Simulation summary

[PET-MAD-S 1.6 (machine-learned potential)] BeMg7S6Se2 (space group P3m1): volume = 22.5 A^3/atom
[BEEF-vdW] Co7Cu (space group Fm-3m): volume = 11.2 A^3/atom
[rev-vdW-DF2] beta-tellurium(IV) oxide (space group Pbca), -4.5% equibiaxial strain in (001): volume = 14.6 A^3/atom [observed: unstrained TeO2 (Pbca): volume 15.36 Å³/atom (diffraction)]
[DFT (r2SCAN)] high-temperature V3O5 (space group C2/c), at 7.5 GPa: volume = 9.8 A^3/atom [observed: V3O5 (C2/c) at ambient pressure: volume 10.17 Å³/atom (diffraction)]
[PET-MAD-S 1.6+D3(BJ) (machine-learned potential)] C6H8Cl4Hg2N2 (space group P-1): volume = 13.8 A^3/atom [observed: volume 13.95 Å³/atom (100 K, diffraction)]
[SCAN+rVV10] MgCdZnHgSe4 (space group Pmm2): volume = 26.3 A^3/atom
[r2SCAN+D3(BJ)] C4H12Br4FeP (space group F-43m), at 2 GPa: volume = 13.1 A^3/atom
[MACE-MPA-0 (machine-learned potential)] NiAgPt2Si4 (space group Pm), +3% equibiaxial strain in (001): volume = 15.3 A^3/atom
[DFT (PBEsol)] SnCdPb2Te4 (space group Cmmm): volume = 31.1 A^3/atom
[DFT (r2SCAN)] Cd2LaNi (space group Cmcm), +0.75% uniaxial strain along [010]: volume = 21.7 A^3/atom
[PET-OMat-S (machine-learned potential)] Cs4Te3Se (space group Pm): volume = 46.7 A^3/atom
[DFT (PBEsol)] CrAsSiO (space group Pmmn), spins parallel: volume = 16.2 A^3/atom
[DFT (r2SCAN)] Au4Si2TeSe5 (space group Cm): volume = 26.8 A^3/atom
[r2SCAN+rVV10] Nb3TaP4 (space group P2_1/m), at 3 GPa: volume = 16.2 A^3/atom
[SevenNet-0 (machine-learned potential)] Au3Pt5 (space group R-3m): volume = 16.6 A^3/atom
[DFT (PBEsol)] Sr2ZrTiO6 (space group Fm-3m): volume = 12.9 A^3/atom
[SevenNet-l3i5 (machine-learned potential)] KBe2BO3Cl2 (space group R32): volume = 16.9 A^3/atom
[DFT (r2SCAN)] Nb6FeBi2 (space group P-62m), -4.5% biaxial strain in the (11-20) plane: volume = 18.3 A^3/atom
[DFT (PBEsol)] Zn3Pd5 (space group Cmmm): volume = 14.0 A^3/atom
[vdW-DF2] VSb3Te8 (space group R-3m): volume = 36.5 A^3/atom
[HSE12] C15 Co2Nb (space group Fd-3m): volume = 12.3 A^3/atom [observed: volume 12.95 Å³/atom (diffraction)]
[DFT (r2SCAN)] Sn3Si (space group I-42d): volume = 24.7 A^3/atom
[MS-PBEl] GaFe3Mg2 (space group R-3m): volume = 14.9 A^3/atom
[DFT (PBEsol)] CuNi2Ru3 (space group P4mm), -1.5% equibiaxial strain in (001): volume = 12.1 A^3/atom
[DFT (r2SCAN)] SnTi3C2Se2 (space group P3m1): volume = 15.6 A^3/atom
[rVV10] C14H24Si2 (space group C2/m), at 2 GPa: volume = 8.5 A^3/atom [observed: C14H24Si2 (C2/m) at ambient pressure: volume 10.27 Å³/atom (173 K, diffraction)]
[PET-OMAD-S (machine-learned potential)] CdHg4Te5 (space group I-4): volume = 34.6 A^3/atom
[HSE06+D3] InAlS3 (space group R3m): volume = 21.6 A^3/atom
[HSEsol] Ti2Pd2GeSi (space group Pmc21): volume = 14.6 A^3/atom
[DFT (PBEsol)] AuNi2Sn2 (space group Pmma): volume = 16.3 A^3/atom
[Stillinger-Weber (force field)] Cd4S2SeTe (space group C2): volume = 27.7 A^3/atom
[hybrid DFT (HSE06)] Cu2ZnGeS4 (CZGeS) (space group P1): volume = 18.9 A^3/atom